DFT results

Zr2N2S (P-3m1), -1.5% biaxial strain in the (0001) plane; CHGNet 0.3.0 (machine-learned potential); strain energy E<sub>s</sub> 4.095 meV/atom; average of the two in-plane principal stresses (tension taken as positive) -3.194 GPa
L21 ScCu<sub>2</sub>Al; DFT (PBEsol); single-crystal elastic constant C44 72.31 GPa; Poisson's ratio (Voigt–Reuss–Hill average) 0.304; polycrystalline longitudinal elastic wave velocity v<sub>l</sub> 5.745 km/s; S-wave velocity of the polycrystalline material 3.046 km/s; Debye temperature derived from elastic moduli 416.4 K
ringwoodite (dimagnesium silicate), ε_[001] = +0.8%, uniaxial; LAK; calculated direct gap E<sub>g</sub>,dir 6.112 eV; vs experimental value: unstrained Mg2SiO4 (forsterite, Pnma): band gap 8.4 eV (single crystal)
rock-salt calcium monotelluride (Fm-3m, #225), at 1 GPa; DFT (PBEsol); single-crystal elastic constant C44 18.81 GPa; Poisson's ratio (Voigt–Reuss–Hill average) 0.249; polycrystalline longitudinal elastic wave velocity v<sub>l</sub> 4.198 km/s; S-wave velocity of the polycrystalline material 2.427 km/s; Debye temperature derived from elastic moduli 256.9 K
α-quartz silicon dioxide, ε_[0001] = +3.6%, uniaxial; DFT (PBEsol); lattice parameter a 4.953 Å; c 5.650 Å; density ρ 2.494 g/cm³; mean nearest-neighbour distance 1.622 Å; min. Si–1NN distance 1.622 Å; maximum first-shell Si–neighbour separation r<sub>max</sub> 1.625 Å; vs experimental value: unstrained SiO2 (alpha-quartz, P3121): a = 4.913, c = 5.405 Å (powder XRD); unstrained SiO2 (α-quartz (low quartz), P3121): density 2.65 g/cm³
alpha-wolfram, -2% isotropic strain within the (001) plane; DFT (r2SCAN); atomic volume 15.5 Å3/atom; vs experimental value: unstrained W (Im-3m): volume 15.85 Å³/atom (diffraction)
Ruddlesden-Popper distrontium titanate (I4/mmm, #139), -2% isotropic strain within the (001) plane; WC (remark: doubtful); electron band mass 0.55 m_0
tetragonal CdZn<sub>2</sub>SeTe<sub>2</sub> (I-4m2, #119); DFT (PBE); electron band mass 0.06 m_0
A15 W<sub>3</sub>Si; rev-vdW-DF2; near-Fermi-level density of states (DOS, window half-width ≈ 0.2 eV) 0.436 states/eV per atom
L12 Ni<sub>3</sub>Ge, ε_[111] = +0.8%, uniaxial; DFT (PBEsol); ρ<sub>0λ</sub> along c 26.64 10⁻¹⁶ Ω m²; strain energy E<sub>s</sub> 0.674 meV/atom; uniaxial tensile stress (negative in compression) 2.415 GPa
tetragonal Ge<sub>2</sub>SiC (P-4m2, #115), -3% isotropic strain within the (001) plane; DFT (r2SCAN); near-Fermi-level density of states (DOS, window half-width ≈ 0.2 eV) 0.055 states/eV per atom; strain energy E<sub>s</sub> 22.37 meV/atom; average of the two in-plane principal stresses (tension taken as positive) -7.421 GPa
kotulskite (palladium monotelluride) (P6<sub>3</sub>/mmc, #194), at 1 GPa; PET-OMAD-S (machine-learned potential) (remark: without LO-TO splitting); highest optical phonon frequency at Γ 193 cm⁻¹
HfAu2Al (Fm-3m), on the lattice of HfAu2In; DFT (r2SCAN); near-Fermi-level density of states (DOS, window half-width ≈ 0.2 eV) 0.299 states/eV per atom; Fermi-surface average of v<sub>F</sub> 8.385 10⁵ m/s
fcc platinum; DFT (PBE) (remark: doubtful); near-Fermi-level density of states (DOS, window half-width ≈ 0.4 eV) 1.567 states/eV per atom
AlB2-type magnesium diboride, uniaxially strained by -1.5% along [11-20], zero transverse strain; DFT (PBEsol); mean nearest-neighbour distance 1.993 Å; min. B–1NN distance 1.753 Å; maximum first-shell B–neighbour separation r<sub>max</sub> 1.758 Å
marcasite-type ruthenium diarsenide, -1% isotropic strain within the (001) plane; LAK; calculated direct gap E<sub>g</sub>,dir 1.119 eV
rhombohedral RbICl<sub>2</sub> (rubidium dichloroiodate) (R-3m, #166); DFT (PBEsol); ΔH<sub>f</sub> -1.20 eV per atom; vs experimental value: RbICl2 (Pnma): formation enthalpy -491.3 kJ/mol, or -1.273 eV/atom (powder, reaction calorimetry with aqueous silver nitrate)
monoclinic MgZn<sub>3</sub>Se<sub>4</sub> (Cm, #8); DFT (PBE); reciprocal of the direction-averaged inverse hole effective mass 0.316 m_0; energy relative to the composition-weighted average of ZnSe and MgSe in their P63mc forms 10.80 meV/atom
orthorhombic SnSi<sub>3</sub> (Fmm2, #42), +1% biaxial strain parallel to (001), zero out-of-plane strain; DFT (LDA); strain energy E<sub>s</sub> 2.465 meV/atom; average of the two in-plane principal stresses (tension taken as positive) 1.580 GPa
InAl2PAs2 (I-4m2); DFT (PBEsol) (remark: doubtful); static relative permittivity 12.9
trigonal AlWCN (P3m1, #156); PET-OMAD-S (machine-learned potential) (remark: without LO-TO splitting); highest optical phonon frequency at Γ 723 cm⁻¹
fluorite CdF2 (Fm-3m), +0.8% biaxial strain in the (001) plane; HSE06@PBE; calculated energy band gap 5.04 eV; vs experimental value: unstrained CdF2 (Fm-3m): band gap 8.0 eV (approximate value)
trigonal InGaN<sub>2</sub> (P3m1, #156); HSE03; calculated energy band gap 1.22 eV; vs experimental value: In0.5Ga0.5N (alloy, wurtzite, P63mc): band gap 1.75 eV (film, 295 K, optical absorption)
cadmoselite (cadmium(II) selenide), at 3 GPa; DFT (PBEsol); lowest ω<sub>opt</sub>(Γ) (< 0 if imaginary) 23.64 cm⁻¹; average lattice thermal conductivity at 300 K 3.957 W/m-K; in-plane (⊥ c) lattice thermal conductivity at 300 K 3.711 W/m-K; lattice thermal conductivity κ<sub>L</sub> along c at 300 K 4.449 W/m-K; isotropic average of the lattice thermal conductivity tensor at 300 K in the absence of isotopic disorder 4.031 W/m-K; vs experimental value: CdSe (P63mc) at ambient pressure: thermal conductivity 9 W/(m K) (295 K); CdSe (hexagonal, point group 6mm, P63mc) at ambient pressure: thermal conductivity 6.2 W/(m K) (single crystal, in the basal plane, 293 K), thermal conductivity 6.9 W/(m K) (single crystal, along c, 293 K)
half-Heusler LuNiSb (F-43m); DFT (PBEsol); atomic volume 19.7 Å3/atom; vs experimental value: volume 20.04 Å³/atom (diffraction)
Cu (Fm-3m), at 1.5 GPa; DFT (r2SCAN); atomic volume 11.3 Å3/atom; vs experimental value: Cu (Fm-3m) at ambient pressure: volume 11.50 Å³/atom (diffraction)
AlB2-type YB2 (P6/mmm), -3.6% biaxial strain in the (0001) plane; DFT (PBEsol); room-temperature resistivity 12.4 micro-ohm cm; vs experimental value: unstrained YB2 (P6/mmm): resistivity 39 μΩ cm (298 K)
TiP-type zirconium monoarsenide, +3.6% biaxial strain parallel to (0001), zero out-of-plane strain; DFT (PBE); calculated energy band gap 0.00 eV; vs experimental value: unstrained ZrAs (P63/mmc): band gap 0 eV (metallic, no gap)
hexagonal NaIn<sub>2</sub> (P6<sub>3</sub>/mmc, #194); DFT (r2SCAN); compression modulus 32 GPa
NbIr3 (Pm-3m); optB88-vdW; atomic volume 15.1 Å3/atom; vs experimental value: volume 14.72 Å³/atom (diffraction)
cubic TiNiSi (F-43m, #216); DFT (LDA); reciprocal of the direction-averaged inverse hole effective mass 1.172 m_0; isotropic shear modulus μ (Hill approximation) 105.2 GPa; E<sub>VRH</sub> 264.6 GPa; single-crystal elastic constant C11 307.2 GPa; single-crystal elastic constant C12 119.9 GPa
rock-salt barium sulphide; DFT (PBEsol); atomic volume 31.9 Å3/atom; vs experimental value: volume 32.58 Å³/atom (diffraction)